Crystal  Space group  expt.  Functional  Remark  Result
full-Heusler ScPd2Sn  -  volume = 17.19 Å³/atom (diffraction)  LDA  -  volume 16.7 Å³/atom
MgAu6In  P-6m2  -  r²SCAN  -  room-temperature resistivity 10.9 μΩ·cm
GdOH  P4/nmm  -  SevenNet-0 (machine-learned potential)  without LO-TO splitting  maximum zone-center phonon frequency (no LO-TO splitting) 1079 cm-1
PtRh2Cu  Cmmm  -  PBEsol  -  D(E) averaged from about 0.2 eV below to about 0.2 eV above EF 1.522 states/eV per atom; ⟨vF⟩ 3.064 10⁵ m/s; modulus of rigidity (Hill average) 106.5 GPa; E_VRH 280.8 GPa; Poisson's ratio from the Hill-averaged bulk and shear moduli 0.319; polycrystalline P-wave velocity 5.295 km s⁻¹